monoclinic KLuFeS3 (space group Cm, No. 8) by HSE06 => calculated VBM–CBM gap 1.85 eV
monoclinic AgTa2Se2S4 (space group C2/m, No. 12) by r2SCAN+rVV10 => calculated VBM–CBM gap 0.00 eV
karrooite (magnesium dititanate), r2SCAN-optimized structure by G₀W₀@PBE => calculated VBM–CBM gap 4.71 eV [expt.: band gap = 3.6 eV (298 K)]
La8Pd4O21 (space group P63cm) by HSE06 => calculated VBM–CBM gap 0.25 eV
jeppeite (potassium hexatitanate), r2SCAN-optimized structure by evGW0 => calculated VBM–CBM gap 5.01 eV [expt.: band gap = 3.5 eV (powder)]
monoclinic Ag2Ni2SbO6 (space group C2/m, No. 12) by HSE06 => calculated VBM–CBM gap 0.54 eV
orthorhombic Tl2Cu2SnS4 (space group Ibam, No. 72), r2SCAN-optimized structure by G₀W₀@HSE06 => calculated VBM–CBM gap 1.49 eV [expt.: band gap = 1.4 eV (powder)]
Cs8Au3Br4 (space group C2/m) by HSE06 => calculated VBM–CBM gap 0.38 eV
tetragonal Cu2CdO4 (space group I41/a, No. 88) by GW (G₀W₀@r2SCAN) => calculated VBM–CBM gap 1.19 eV
monoclinic Cu2SiS3 (space group Cc) by GW (G₀W₀@r2SCAN) => calculated VBM–CBM gap 2.44 eV [expt.: band gap = 2.56 eV (powder)]
K8I3Br4 (space group C2/m) by HSE06 => calculated VBM–CBM gap 0.56 eV
monoclinic K3MnPu2S6 (space group C2/m, No. 12) by HSE06 => calculated VBM–CBM gap 1.02 eV
tetragonal silver indium sulfide, r2SCAN-optimized structure by G₀W₀@r2SCAN => calculated VBM–CBM gap 1.71 eV [expt.: band gap = 1.9 eV (chalcopyrite, direct, at unspecified low temperature, electroreflectance)]
wurtzite-stannite Cu2HgGeS4 (space group Pmn21) by GW (G₀W₀@r2SCAN) => calculated VBM–CBM gap 1.01 eV [expt.: band gap = 1.6 eV (high-temperature orthorhombic)]
monoclinic SrCuOsO5 (space group C2/c, No. 15) by HSE06 => calculated VBM–CBM gap 0.68 eV
stannite-type CuZn2InS4 by GW (G₀W₀@r2SCAN) => calculated VBM–CBM gap 2.10 eV